Calculations on MnFeCo3Ni3 (P4mm) with PBE yield an average DOS within approximately ±0.2 eV of the Fermi level of 1.015 states/eV per atom, a spin polarisation in the vicinity of the Fermi level of -30.90 % and a maximum local spin moment of 3.123 μ_B.

With PBEsol, we obtain for 2H-CuInO2 (P63/mmc) an atomic volume of 14 Å3/atom. In experiments on CuInO2 (R-3m), the volume is 13.60 Å³/atom (diffraction).

With PBE+U, we obtain for MnP2O7 (P2_1) a magnetization M of 0.3 μB per atom.

With vdW-DF-C09, we obtain for CaCu5-type Cu5La an average DOS within approximately ±0.2 eV of the Fermi level of 0.667 states/eV per atom.

Calculations on V2CuS4 (Fd-3m) with PBEsol yield a spin polarisation in the vicinity of the Fermi level of 62.34 % and a maximum local spin moment of 1.314 μ_B.

Calculations on ZnPbSSe (P3m1) ([1-100] axis strained uniaxially by -1.5%) with PBE+D3(BJ) yield a strain energy E_s of 1.217 meV atom⁻¹ and a stress along the uniaxial loading direction (positive for tension) of -0.953 GPa.

With MACE-MPA-0 (machine-learned potential), we obtain for Si3GeSn2 (I-4m2) (shear strain of +4.5% between the [001] and [110] directions) a strain energy E_s of 5.597 meV atom⁻¹ and a shear component of the stress tensor of 1.560 GPa.

Calculations on In7PAs3Sb3 (Imm2) (-3% biaxial strain in (001), no Poisson relaxation) with PET-OMAD-S (machine-learned potential) yield a strain energy E_s of 19.76 meV atom⁻¹ and a direction-averaged in-plane stress σ_ip (positive for tension) of -3.699 GPa.

With r²SCAN, we obtain for GaCdCuO3 (P3m1) (pressurized to 4 GPa) a relative volume variation of -2.623 %.

With LDA, we obtain for wurtzite AlSb (shear strain of +4.5% between the [1-100] and [0001] directions) a strain energy E_s of 4.233 meV atom⁻¹ and a shear component of the stress tensor of 1.058 GPa.

With PW91, we obtain for ZnCd2Te3 (Imm2) ((010) plane strained biaxially by -1%) an average electron effective mass of 0.07 mₑ.

Calculations on CdZn3O4 (C2/m) with LDA yield a crystal density of 7.635 g/cm3, an avg. NN distance r_NN of 2.098 Å, an a-axis lattice constant of 10.13 Å, a cell parameter along the b axis of 3.036 Å, a c-axis length of 5.350 Å and a ∠(a, c) of the conventional cell of 99.92 deg.